Computed values

CsIO3 (caesium iodate) (space group R3m), structure from r2SCAN relaxation; HISS; calculated least direct gap: 4.86 eV; vs experiment: band gap 4.2 eV (powder)
farringtonite magnesium orthophosphate (space group P21/c); rev-vdW-DF2; calculated least direct gap: 5.12 eV
K4Nb2S11 (space group Pca21); optB86b-vdW; calculated least direct gap: 1.37 eV
ZrS3 (zirconium trisulphide) (space group P21/m); r2SCAN0; calculated least direct gap: 2.97 eV; vs experiment: smallest direct gap 2.57 eV (ZrSe3 type, single crystal, E perpendicular to b, optical absorption)
orthoferrite samarium ferrite; vdW-DF-cx (remark: 4f levels left out); calculated least direct gap: 0.51 eV; vs experiment: optical gap 2.06 eV
TbVO4 (terbium orthovanadate) (space group I41/amd); PBE+U (remark: 4f levels left out); calculated least direct gap: 2.98 eV
SnGeS3 (space group P21/c), based on the r²SCAN-rVV10 crystal structure; G0W0@HSE06; calculated least direct gap: 2.87 eV; vs experiment: band gap 2.23 eV
orthorhombic beryllium silicon nitride; B3LYP; calculated least direct gap: 7.35 eV
NaCeP2Se6 (space group P21/c); r2SCANh; calculated least direct gap: 2.73 eV
Zn2P2S6 (space group C2/m), on the r2SCAN+rVV10 structure; G0W0@r2SCAN, plus r2SCAN's shift by spin-orbit coupling; calculated least direct gap: 3.93 eV
chalcopyrite silver aluminium diselenide, structure from r2SCAN relaxation; G0W0@r2SCAN; calculated least direct gap: 2.66 eV; vs experiment: band gap 2.55 eV
Hg3AsS4Cl (space group P63mc); HSEsol; calculated least direct gap: 2.75 eV
alpha-BaZn2As2, structure from r2SCAN relaxation; r2SCAN0; calculated least direct gap: 1.59 eV
Tl2BiP2S7 (space group C2/c), based on the r²SCAN-rVV10 crystal structure; DD-r2SCANH with spin-orbit coupling; calculated least direct gap: 2.67 eV
ZrCl3 (space group P63/mcm); r2SCANh; calculated least direct gap: 1.31 eV
LiOH (anhydrous lithium hydroxide) (space group P4/nmm); SCAN; calculated least direct gap: 4.80 eV
zabuyelite (dilithium carbonate) (space group C2/c); DFT-LDA; calculated least direct gap: 5.06 eV; vs experiment: optical gap 7.5 eV (roughly, between 7.1 and 7.6 eV by the onset's assumed shape, at 295 K, by reflection electron energy loss spectroscopy)
Mn3O4 (manganomanganic oxide) (space group I41/amd); r2SCAN0; calculated least direct gap: 3.98 eV
In2BP3O12 (space group P63/m), structure from r2SCAN relaxation; PBE0; calculated least direct gap: 6.82 eV
hexagonal lanthanum tribromide, based on the r²SCAN-rVV10 crystal structure; B3LYP; calculated least direct gap: 5.04 eV; vs experiment: band gap 5.9 eV
PbF2 (plumbous fluoride) (space group Fm-3m); r2SCAN-L; calculated least direct gap: 4.83 eV; vs experiment: band gap 5.0 eV (CaF2 type, approximate)
red bronze KMo3O9; r2SCAN+rVV10; calculated least direct gap: 0.76 eV
BGO (bismuth orthogermanate), structure from r2SCAN relaxation; r2SCAN0; calculated least direct gap: 6.05 eV; vs experiment: band gap 4.1 eV (eulytite, 298 K, approximate)
calomel (mercury monochloride), based on the r²SCAN-rVV10 crystal structure; mTASK; calculated least direct gap: 4.16 eV